Simulation summary

Within LDA, the neutral point defect V$_{Cu}$ in NaCu$_2$ [Fd-3m] (Cu-rich environment, 48 atoms per supercell) (remark: doubtful: it includes the strain energy of another functional's geometry) is found to have a ΔE$_f$ of 1.0 eV.
A sheet of PbSnO2 [I-4m2] (2 layers) was studied in r2SCAN+rVV10, where its ionisation energy equals 4.5 eV.
TiMoWReS$_8$ [Pmm2] was studied in PBE+D3(BJ), where its average bond length from W to its 6 closest atoms equals 2.415 angstrom.
Within PET-MAD-S 1.6 (machine-learned potential), Sn$_2$AuAg$_4$In$_5$ [Cm] is found to have an elastic Debye temperature θ$_D$ of 148.5 K.
Within LDA, CoNiAl$_2$(110) [P4/mmm] (film thickness 8.0 Å) is found to have an electron work function of 4.9 eV.
Within PET-OMat-S (machine-learned potential), a neutral P interstitial in GaP [R-3m] (28-atom cell, Ga-rich) is found to have a ΔE$_f$ of 3.3 eV.
zinc-blende GaN(110) (film thickness 9.5 Å) was studied in SevenNet-l3i5 (machine-learned potential), where its γ$_{surf}$ equals 1.7 J m⁻².
Within GGA-PBEsol, PbSi$_2$Ge$_3$(010) [Imm2] (film thickness 12.2 Å) is found to have an electron work function of 4.7 eV.
Experiment gives Y2Si2O7 (C2/m) a volume of 12.91 Å³/atom (100 K, diffraction). beta-Y$_2$Si$_2$O$_7$ was studied in MACE-MPA-0 (machine-learned potential), where its volume equals 13 Å³/atom.
As measured, CoTiO3 (R-3) has an ordered moment of 3.08 μB (for Co, at 1.5 K, by neutron diffraction, on a powder). ilmenite CoTiO$_3$ was studied in GGA-PBEsol, where its maximum local spin moment equals 2.534 μB.
Cs$_2$SnI$_4$Cl$_2$ [I4/mmm] was studied in GGA-PBE, where its formation energy from the elements equals -1.2 eV atom⁻¹.
Within GGA-PBEsol, MgGeP$_2$(110) [I-42d] (film thickness 6.1 Å) is found to have a γ$_{surf}$ of 0.8 J m⁻².